First-principles data

BiIn3Se6 in P2_1/m, monoclinic, substitutional Pb impurity at the Bi site, on 1 of 4 sublattice sites | r²SCAN+D3(BJ) | lattice constant a 11.21 Å | lattice constant b 4.023 Å | lattice constant c 12.93 Å | mean distance from the doped site to its 7 nearest neighbours 3.069 Å | change in volume per atom -1.248 %
Ca2Au4AgAl3 in C222, orthorhombic, substitutional In impurity at the Al site (5-fold site), on 1 of 9 sublattice sites | DFT-r2SCAN | lattice constant a 6.209 Å | lattice constant b 6.152 Å | lattice constant c 10.96 Å | mean distance from the doped site to its 5 nearest neighbours 2.763 Å | change in volume per atom 1.531 %
ordered Ga0.5Al0.5As in P1, triclinic, substitutional Te impurity at the As site (site 1 of 6), on 1 of 12 sublattice sites | DFT-PBEsol | lattice constant a 4.065 Å | lattice constant b 7.011 Å | lattice constant c 10.70 Å | mean distance from the doped site to its 4 nearest neighbours 2.697 Å | change in volume per atom 3.043 %
In4Al2P5As in Cm, monoclinic, substitutional N impurity at the P site (site 3 of 5), on 1 of 15 sublattice sites | DFT-r2SCAN | lattice constant a 17.66 Å | lattice constant b 4.057 Å | lattice constant c 8.100 Å | mean distance from the doped site to its 4 nearest neighbours 2.160 Å | change in volume per atom -3.050 %
tetragonal indium(II) telluride in I4/mcm, tetragonal | DFT-HSE06 | lattice constant a 8.575 Å | lattice constant c 7.190 Å | density 6.091 g/cm³ | mean distance to the nearest neighbour 3.015 Å | mean distance from Te to its 2 nearest neighbours 2.822 Å; vs experiment: a = 8.444, c = 7.136 Å, density = 6.29 g/cm³ (298 K)
HfZrBi in Pnma, orthorhombic, substitutional Mg impurity at the Bi site, on 1 of 8 sublattice sites | DFT-r2SCAN | lattice constant a 7.636 Å | lattice constant b 3.864 Å | lattice constant c 9.533 Å | mean distance from the doped site to its 9 nearest neighbours 3.034 Å | change in volume per atom -0.276 %
BaZrWN4 in P2_1/m, monoclinic | DFT-HSE06 | lattice constant a 5.770 Å | lattice constant b 5.908 Å | lattice constant c 7.361 Å | density 6.525 g/cm³ | mean distance to the nearest neighbour 1.987 Å | β of the conventional cell 108.2 °
YRu2Ga2B in P4/mmm, tetragonal, substitutional Pt impurity at the Ru site, on 1 of 8 sublattice sites | DFT-r2SCAN | lattice constant a 4.148 Å | lattice constant c 5.468 Å | mean distance from the doped site to its 2 nearest neighbours 2.114 Å | change in volume per atom 0.573 %
Y5NiSe4 in I4/m, S substituting for Se, 1 in 12 | DFT-r2SCAN | lattice constant a 9.052 Å | lattice constant c 5.777 Å | mean distance from the doped site to its 6 nearest neighbours 2.851 Å | change in volume per atom -0.849 %
Nb3WMn8 in P3m1, Fe substituting for Mn (site 2 of 4), 1 in 24 | DFT-r2SCAN (remark: doubtful) | lattice constant a 4.951 Å | lattice constant c 7.828 Å | mean distance from the doped site to its 6 nearest neighbours 2.418 Å | change in volume per atom 8.956 %
AuAg6Zn2 in C2/m, monoclinic | DFT-r2SCAN | lattice constant a 10.40 Å | lattice constant b 2.999 Å | lattice constant c 10.10 Å | density 10.85 g/cm³ | mean distance to the nearest neighbour 2.688 Å | β of the conventional cell 108.6 °
ordered Hf1.5Ti0.5CN in P4/mmm, tetragonal | DFT-r2SCAN | lattice constant a 4.539 Å | lattice constant c 4.498 Å
SrHOI in C2/m, monoclinic, substitutional Br impurity at the I site, Br doping level: 12.5% | DFT-HSE06 | lattice constant a 12.15 Å | lattice constant b 4.388 Å | lattice constant c 7.600 Å | mean distance from the doped site to its 2 nearest neighbours 3.227 Å | change in volume per atom -1.442 %
AlGeP in P3m1, trigonal | DFT-r2SCAN | lattice constant a 3.917 Å | lattice constant c 9.632 Å | density 3.389 g/cm³ | mean distance to the nearest neighbour 2.377 Å | shortest distance between two atoms 2.361 Å
Zr2Pd4ZnAl in P-3m1, Co substituting for Pd (next to 4 Pd, 3 Zn and 4 Zr), 1 in 16 | DFT-r2SCAN | lattice constant a 4.264 Å | lattice constant c 8.558 Å | mean distance from the doped site to its 11 nearest neighbours 2.705 Å | change in volume per atom -0.981 %
Cd6STe5 in P3m1, trigonal, substitutional Ag impurity at the Cd site (site 4 of 6), on 1 of 18 sublattice sites | DFT-r2SCAN | lattice constant a 4.532 Å | lattice constant c 22.45 Å | mean distance from the doped site to its 4 nearest neighbours 2.762 Å | change in volume per atom -0.759 %